First-principles data

Ag2HgGeS2Se2 (Fmm2)
functional: HSEsol
theoretical energy band gap: 0.7 eV

MgAg2Zn6 (C2/m)
functional: HSE06 hybrid DFT
theoretical energy band gap: 0.0 eV

AgAlSiTe4 (I-4), +1.6% uniaxial strain parallel to [001]
functional: GGA-PBEsol
theoretical energy band gap: 0.9 eV

33R-SiC (R3m), ε_biax = -1.2% in the (10-10) plane
functional: HSE06 hybrid DFT
theoretical energy band gap: 2.8 eV
lab value: unstrained SiC (33R, R3m): band gap = 3.0 eV (4.2 K)

InTe (Fm-3m), +2% uniaxial strain along [110]
functional: HSE03
theoretical energy band gap: 0.0 eV
lab value: unstrained InTe (tetragonal TlSe-type, I4/mcm): band gap = 0.4 eV (77 K, scanning tunnelling spectroscopy)

In6P4SbAs (C222)
functional: HLE16
theoretical energy band gap: 0.5 eV

Ba2YAgO4 (P4/mmm), 5 GPa
functional: HSEsol
theoretical energy band gap: 3.0 eV

ThCr2Si2-type BaRh2As2
functional: LDA (VWN)
theoretical energy band gap: 0.0 eV

Nb2Ru3Sn2 (R3m)
functional: PBEsol+DMFT
theoretical energy band gap: 0.0 eV

Pb3Ge5Se2Te6 (Cm)
functional: HSE06 hybrid DFT
theoretical energy band gap: 0.8 eV

Pb4SSeTe2 (Imma)
functional: MS1
theoretical energy band gap: 0.7 eV

BaMgAg2Nb2O8 (P-3)
functional: N12-SX
theoretical energy band gap: 3.9 eV

tetragonal SiS2
functional: MS1
theoretical energy band gap: 3.9 eV

Ba2IrC6 (Fm-3m)
functional: SCAN
theoretical energy band gap: 0.0 eV

HfFe2Al (Fm-3m)
functional: HSE06 hybrid DFT
theoretical energy band gap: 0.0 eV

Ca4PdO6 (R-3c)
functional: HSE06@PBE
theoretical energy band gap: 3.6 eV